Calculated properties

At the r2SCAN+rVV10 level, ordered Sr₀.₅Ca₀.₅MgCl₄ [P2/m] shows a formation energy of -2.49 eV per atom.

According to r2SCAN+rVV10, NbTe₄V [P2/m] has a formation energy of -0.48 eV per atom.

At the r²SCAN level, BaCaO₄Si [P2₁/m] shows a formation energy of -3.25 eV per atom.

At the r2SCAN+U level, MgNiO₆Y₂ [R3̄] shows a formation energy of -2.81 eV per atom.

At the r²SCAN level, Cs5IrO6 [C2/m] shows a formation energy of -1.28 eV per atom.

According to r²SCAN, AlB2-type calcium disilicide has a formation energy of -0.34 eV per atom. Measurements on CaSi2 (R-3m) find a formation enthalpy of -113 kJ/mol (give or take 0.017, at 298 K, from vapour pressures by Knudsen effusion).

According to r²SCAN, Li₂Mg₃O₆Pb [C2/m] has a formation energy of -2.27 eV per atom.

At the r²SCAN level, AtBi₂O₄Y [P4/mmm] shows a formation energy of -2.04 eV per atom.

According to r2SCAN+U, As₂CoO₁₀Te₂ [P1̄] has a formation energy of -1.26 eV per atom.

According to r²SCAN, NiPt [Cmcm] has a formation energy of -0.04 eV per atom. Measurements on NiPt (P4/mmm) find a formation enthalpy of -19 kJ/mol (298 K, calorimetry).

According to r²SCAN, Ca₅Sn₃ [P6₃/mcm] has a formation energy of -0.71 eV per atom.

According to r²SCAN, Pd₄Pt₅Zn [P4/mmm] has a formation energy of -0.15 eV per atom.

According to r²SCAN, Ag₇In₂Zn₂ [Imm2] has a formation energy of -0.01 eV per atom.

According to r²SCAN, BaCuSn3 [I4mm] has a formation energy of -0.42 eV per atom.

At the r2SCAN+U+rVV10 level, Br₄MgMn [P2/m] shows a formation energy of -1.48 eV per atom.

At the r2SCAN+U+rVV10 level, KMnSn2Cl8 [P-1] shows a formation energy of -1.36 eV per atom.

At the r2SCAN+U level, F₅O₇V₆ [C2] shows a formation energy of -2.76 eV per atom.

At the r2SCAN+rVV10 level, Pu2BrCl5 [Pm] shows a formation energy of -2.41 eV per atom.

According to r²SCAN, FeInMn₂N [P4/mmm] has a formation energy of -0.24 eV per atom.

At the r²SCAN level, Al₆LaNi [P4/mmm] shows a formation energy of -0.46 eV per atom.

According to r²SCAN, bismuth copper oxysulfide [C222₁] has a formation energy of -0.68 eV per atom.

According to r2SCAN+U+rVV10, FeI₄Zn [I4̄] has a formation energy of -0.53 eV per atom.

According to r²SCAN, L12 InNi₃ has a formation energy of -0.04 eV per atom. Measurements on InNi3 (P63/mmc) find a formation enthalpy of -46.93 kJ/mol (298.15 K, experimental value quoted from Schmid).

At the r²SCAN level, Al₁₂Mg₂Ni₇ [P6̄] shows a formation energy of -0.42 eV per atom.

According to r2SCAN+rVV10, C₁₀H₈Br₂N₂Zn [C2/c] has a formation energy of -0.14 eV per atom.

According to r2SCAN+U, FeO₆RuSr₂ [Fm3̄m] has a formation energy of -2.29 eV per atom.

According to r²SCAN, Cu₂Pt₉Zn [P4/mmm] has a formation energy of -0.22 eV per atom.

According to r2SCAN+rVV10, BaBi₂Zn [I4/mmm] has a formation energy of -0.62 eV per atom.

According to r2SCAN+rVV10, C₁₈H₂₀Br₂N₄O₆ [P1̄] has a formation energy of -0.32 eV per atom.

According to r²SCAN, Hf₂Ni₃ [I4/mmm] has a formation energy of -0.42 eV per atom.

At the r²SCAN level, TiTa2Ir3 [Cmmm] shows a formation energy of -0.73 eV per atom.

According to r2SCAN+rVV10, Sb₃Sr₄ [I4̄3d] has a formation energy of -1.23 eV per atom.